Computed values

zirconium tungsten carbide (ZrW3C4) [P63/mmc, hexagonal] / PBE / volume 11.0 Å³/atom
sodium nickel oxide (Na2NiO2) [Immm, orthorhombic] / PBE / volume 12.7 Å³/atom; vs observed: Na2NiO2 (Cmc21): volume 11.84 Å³/atom (diffraction)
AcFeMoO6 [P4/nmm] / r²SCAN+U / volume 13.5 Å³/atom
antiperovskite Ni3GaC / r2SCAN / volume 10.5 Å³/atom
SmMn2SiC [Cmcm] / PBE / volume 14.2 Å³/atom
ScOs3B4 [Pmmn] / r2SCAN / volume 10.7 Å³/atom; vs observed: ScOs3B4 (Cmcm): volume 10.68 Å³/atom (diffraction)
Li5AgBi2 [I-42d] / PBE / volume 19.4 Å³/atom
Sr2CoO3F [Cmmm, orthorhombic] / r2SCAN / volume 13.4 Å³/atom
BiF5 (bismuth(V) fluoride) [I4/m, tetragonal] / r²SCAN+rVV10 / volume 14.1 Å³/atom; vs observed: volume 15.26 Å³/atom (diffraction)
lanthanum ruthenium germanide (La2Ru3Ge5) [Ibam, orthorhombic] / r2SCAN / volume 18.7 Å³/atom
TiVO(PO4) [C2/c, monoclinic] / r2SCAN / volume 11.4 Å³/atom
hafnium rhodium boride (HfRh2B2) [Cc, monoclinic] / r2SCAN / volume 11.8 Å³/atom
SiAs2 [P-42m] / r²SCAN+rVV10 / volume 21.7 Å³/atom; vs observed: SiAs2 (Pa-3): volume 18.21 Å³/atom (diffraction)
In3AlH2Te4 [P2/m, monoclinic] / r2SCAN / volume 29.9 Å³/atom
HoAu3 [P63/mmc] / r2SCAN / volume 19.7 Å³/atom; vs observed: HoAu3 (Pmmn): volume 19.13 Å³/atom (diffraction)
Hf2CBr2 [R-3m, rhombohedral] / r²SCAN+rVV10 / volume 19.5 Å³/atom
potassium radium vanadium fluoride (K2Ra2V3F12) [P-3m1, trigonal] / r²SCAN+rVV10 / volume 14.7 Å³/atom
scandium iron silicide (ScFe2Si2) [Pbcm, orthorhombic] / PBE / volume 13.2 Å³/atom; vs observed: volume 13.44 Å³/atom (diffraction)
Cd4Br3Cl5 [R3m] / HSEsol / volume 27.6 Å³/atom
(C4H6O4)(Br2) [P-1, triclinic] / r²SCAN+D4 / volume 13.3 Å³/atom
Sc4Sn3S12 [P2/m] / r2SCAN / volume 22.9 Å³/atom
sodium lanthanum aluminum phosphide (Na3LaAl2P4) [Cm, monoclinic] / r2SCAN / volume 22.7 Å³/atom
sodium gadolinium fluoride (Na3GdF6) [P21/m, monoclinic] / r²SCAN+rVV10 / volume 12.7 Å³/atom
Ca3MoO6 [R-3] / r2SCAN / volume 13.8 Å³/atom